DFT results

Task: estimate the HSE06 result for Ag$_{4}$Li$_{4}$S$_{3}$Se (Cm) (remark: doubtful: it includes the strain energy of another functional's geometry).
Answer: ΔH$_{mix}$ relative to LiAgS (Pmn21) and LiAgSe (Pmn21) 2.006 meV/atom

Q: What does MACE-MPA-0 (machine-learned potential) give for Ag$_{2}$O$_{7}$P$_{2}$ (C2/m) (+1.12% shear deformation between [001] and [010])?
A: The energy relative to the unstrained structure is 0.156 meV/atom and the τ is 0.325 GPa.

Task: estimate the r2SCAN+D3(BJ) result for Bi₄SOSe₂Cl₄ (Cm) (+4.5% strain along [001], no Poisson relaxation).
Answer: energy relative to the unstrained structure 4.298 meV/atom and σ (uniaxial, tension positive) 1.063 GPa

Task: estimate the r2SCAN result for BInP$_{2}$ (R3m).
Answer: mean atomic volume 18 Å³ per atom

Task: estimate the PBEsol result for AlCa$_{2}$GaO$_{10}$Sb$_{2}$ (C2).
Answer: directionally averaged hole effective mass (harmonic mean) 2.114 mₑ

Task: estimate the PBEsol+D3 result for Bi3SbO8 (P-1) (remark: doubtful: it includes the strain energy of another functional's geometry).
Answer: ΔH$_{mix}$ relative to BiO$_{2}$ (C2/c) and SbO$_{2}$ (C2/c) -97.74 meV/atom

Task: estimate the r2SCAN result for SeSiZr$_{3}$ (Cmcm) (under biaxial strain of +2.4% in the (001) plane, other dimensions fixed) (remark: without LO-TO splitting).
Answer: maximum zone-center phonon frequency (no LO-TO splitting) 335 1/cm

Task: estimate the HSE06 result for HfV2PtS8 (C2/m) (on the lattice of HfSn2PtS8).
Answer: net magnetic moment μ 0.2 μB per atom

Task: estimate the PBEsol+D3 result for AlBa$_{2}$In$_{3}$Se$_{4}$Te$_{4}$ (Pm) (remark: doubtful: it includes the strain energy of another functional's geometry).
Answer: E$_{form}$ -0.9 eV/atom

Q: What does MACE-MPA-0 (machine-learned potential) give for ScZrP2 (C2/m)?
A: The mean atomic volume is 18 Å³ per atom.

Q: What does BEEF-vdW give for InAl3N3As (P3m1)?
A: The DOS within ~0.2 eV of E$_{F}$ is 0.117 states/eV per atom.

Q: What does PBEsol give for Au$_{3}$PS$_{4}$ (P-43m) (remark: without LO-TO splitting)?
A: The maximum zone-center phonon frequency (no LO-TO splitting) is 402 1/cm.

Q: What does DD-r2SCANH give for tetragonal zircon BiO$_{4}$V (I4$_{1}$/amd)?
A: The calculated band gap is 4.2 eV.

Q: What does PET-MAD-S 1.6 (machine-learned potential) give for MgTa3C (Pm-3m)?
A: The lowest zone-center optical phonon frequency (negative if imaginary) is 128.2 1/cm.

Measurements on MgMoN2 (P63/mmc) find a volume of 9.68 Å³/atom (298 K, diffraction).
Task: estimate the optB88-vdW result for MgMoN$_{2}$ (P6$_{3}$/mmc).
Answer: mean atomic volume 10 Å³ per atom

Q: What does PBEsol give for Sc$_{4}$Y (I4/mmm)?
A: The calculated band gap is 0.0 eV.